Simulation summary

cubic AgCuAl in F-43m by DFT-PBE => atomic volume 17 Å³ per atom
zinc-blende BP in F-43m, -0.75% (110) biaxial strain by DFT-r2SCAN => atomic volume 11 Å³ per atom [expt.: unstrained BP (F-43m): volume = 11.68 Å³/atom (diffraction)]
gamma′-TaCo<sub>3</sub>, [001] axis strained uniaxially by +1% by DFT-PBE => atomic volume 12 Å³ per atom [expt.: unstrained TaCo3 (Pm-3m): volume = 12.36 Å³/atom (diffraction)]
B2 CoAl by BLYP => atomic volume 12 Å³ per atom
InAlPAs in P3m1, +1.2% biaxial strain in the (0001) plane by GFN1-xTB (tight binding) => atomic volume 24 Å³ per atom
tetragonal LaIrSi<sub>3</sub> in I4mm, -2% (001) biaxial strain by DFT-r2SCAN => atomic volume 18 Å³ per atom [expt.: unstrained LaIrSi3 (I4mm): volume = 17.99 Å³/atom (diffraction)]
tetragonal InBSb<sub>2</sub> in P-4m2 by DFT-PBEsol => atomic volume 25 Å³ per atom
cubic La<sub>6</sub>AlInN<sub>2</sub> in Fm-3m by DFT-PBEsol => atomic volume 26 Å³ per atom
cubic TiSiO<sub>4</sub> in F-43m by rigid-ion Morse (force field) => atomic volume 20 Å³ per atom
α-NiS by DFT-PBE => atomic volume 13 Å³ per atom [expt.: volume = 13.71 Å³/atom (300 K, diffraction)]
tetragonal Pb<sub>2</sub>MgSe<sub>2</sub>Te in I4/mmm by DFT (LDA) => atomic volume 27 Å³ per atom
α-GeTe in R3m, [1-100] axis strained uniaxially by -2% by DFT-r2SCAN => atomic volume 28 Å³ per atom [expt.: unstrained GeTe (Fm-3m): volume = 27.16 Å³/atom (diffraction)]